First-principles data

[DFT-HSE06] BaV3O8 in P21/m: largest local moment = 0.68 μB, net magnetization = 0.00 T, FM stabilisation energy against the most favourable competing order = -1 meV per magnetic atom
[DFT-r2SCAN] Mn3N in P6322: largest local moment = 3.14 μB, net magnetization = 0.00 T, abs((N_↑ − N_↓)/(N_↑ + N_↓)) at EF = 0.00 %, FM stabilisation energy against the most favourable competing order = -102 meV per magnetic atom
[DFT-r2SCAN] Ta2Be3 in P-3m1 (remark: the magnetic order is undecided): largest local moment = 0.16 μB, net magnetization = 0.05 T, abs((N_↑ − N_↓)/(N_↑ + N_↓)) at EF = 15 %, FM stabilisation energy against the most favourable competing order = 0.0 meV per magnetic atom
[r2SCAN+rVV10] ThCr2Si2-type BaCo2As2: largest local moment = 1.07 μB, net magnetization = 0.00 T, abs((N_↑ − N_↓)/(N_↑ + N_↓)) at EF = 0.00 %, FM stabilisation energy against the most favourable competing order = -9 meV per magnetic atom
[r2SCAN+U] Li4NiFe3(PO4)4 in Pm: largest local moment = 3.45 μB, net magnetization = 0.08 T, FM stabilisation energy against the most favourable competing order = -12 meV per magnetic atom
[DFT-r2SCAN] Ni9Pt2Sb in P4/mmm (remark: the magnetic order is undecided): largest local moment = 0.90 μB, net magnetization = 0.47 T, abs((N_↑ − N_↓)/(N_↑ + N_↓)) at EF = 62 %, FM stabilisation energy against the most favourable competing order = 4 meV per magnetic atom
[DFT-r2SCAN] Hf3Al2N in P4132: largest local moment = 0.05 μB, net magnetization = 0.05 T, abs((N_↑ − N_↓)/(N_↑ + N_↓)) at EF = 42 %
[r2SCAN+rVV10] Ba2PtGa in R3m (remark: the magnetic order is undecided): largest local moment = 0.06 μB, net magnetization = 0.06 T, abs((N_↑ − N_↓)/(N_↑ + N_↓)) at EF = 15 %
[r2SCAN+U] CoTe2O5 in Pbcn: largest local moment = 2.64 μB, net magnetization = 0.00 T, FM stabilisation energy against the most favourable competing order = -5 meV per magnetic atom
[DFT-HSE06] Sr7Bi16CuO48 in C2/m (remark: the magnetic order is undecided): largest local moment = 0.80 μB, net magnetization = 0.01 T
[r2SCAN+U+rVV10] delafossite cuprous ferrite: largest local moment = 4.00 μB, net magnetization = 0.00 T, FM stabilisation energy against the most favourable competing order = -11 meV per magnetic atom [expt.: ordered moment 4.4 μB (delafosite, for Fe), saturation moment per atom 1.25 μB (delafossite, rhombohedral, powder, in a saturating field, 8 K, pulsed-field magnetization)]
[r2SCAN+rVV10] NbTe2 in R3m (remark: the magnetic order is undecided): largest local moment = 0.61 μB, net magnetization = 0.12 T, abs((N_↑ − N_↓)/(N_↑ + N_↓)) at EF = 52 %, FM stabilisation energy against the most favourable competing order = 1 meV per magnetic atom
[DFT-r2SCAN] Li13Ni9O22 in P-1 (remark: the magnetic order is undecided): largest local moment = 0.85 μB, net magnetization = 0.16 T, abs((N_↑ − N_↓)/(N_↑ + N_↓)) at EF = 100 %, FM stabilisation energy against the most favourable competing order = 1 meV per magnetic atom
[r2SCAN+U+rVV10] EuGdCuO4 in I4mm: largest local moment = 6.84 μB, net magnetization = 0.00 T, FM stabilisation energy against the most favourable competing order = -59 meV per magnetic atom
[r2SCAN+rVV10] TiCu3 in Pm-3m: largest local moment = 0.85 μB, net magnetization = 0.35 T, abs((N_↑ − N_↓)/(N_↑ + N_↓)) at EF = 44 %, FM stabilisation energy against the most favourable competing order = 29.5 meV per magnetic atom
[DFT-r2SCAN] MnFeGa in P63/mmc: largest local moment = 3.50 μB, net magnetization = 1.75 T, abs((N_↑ − N_↓)/(N_↑ + N_↓)) at EF = 71 %, FM stabilisation energy against the most favourable competing order = 30 meV per magnetic atom
[r2SCAN+rVV10] NiVTe2 in Pmna: largest local moment = 1.72 μB, net magnetization = 0.00 T, abs((N_↑ − N_↓)/(N_↑ + N_↓)) at EF = 0.00 %, FM stabilisation energy against the most favourable competing order = -48 meV per magnetic atom
[DFT-r2SCAN] calcium ruthenium trioxide (CaRuO3) in Pnma: largest local moment = 1.13 μB, net magnetization = 0.41 T, abs((N_↑ − N_↓)/(N_↑ + N_↓)) at EF = 100 %, FM stabilisation energy against the most favourable competing order = 35.7 meV per magnetic atom
[r2SCAN+U] SnW12Mo11O48 in Cmmm: largest local moment = 1.73 μB, net magnetization = 0.63 T, FM stabilisation energy against the most favourable competing order = 4 meV per magnetic atom
[DFT-r2SCAN] Gd2InGe2 in P4/mbm: largest local moment = 7.12 μB, net magnetization = 0.00 T, abs((N_↑ − N_↓)/(N_↑ + N_↓)) at EF = 0.00 %, FM stabilisation energy against the most favourable competing order = -22 meV per magnetic atom
[DFT-r2SCAN] Sr3AlGe2 in Pnma (remark: the magnetic order is undecided): largest local moment = 0.03 μB, net magnetization = 0.03 T, abs((N_↑ − N_↓)/(N_↑ + N_↓)) at EF = 2 %
[DFT-r2SCAN] Sr3MnRuO7 in I4mm (remark: the magnetic order is undecided): largest local moment = 2.68 μB, net magnetization = 0.00 T, abs((N_↑ − N_↓)/(N_↑ + N_↓)) at EF = 0.00 %, FM stabilisation energy against the most favourable competing order = -12 meV per magnetic atom
[DFT-r2SCAN] Ta2CoSi2 in C2/m: largest local moment = 0.61 μB, net magnetization = 0.00 T, abs((N_↑ − N_↓)/(N_↑ + N_↓)) at EF = 0.00 %, FM stabilisation energy against the most favourable competing order = -20 meV per magnetic atom
[r2SCAN+U] KV3O7 in Pmmn: largest local moment = 0.67 μB, net magnetization = 0.00 T, FM stabilisation energy against the most favourable competing order = -1 meV per magnetic atom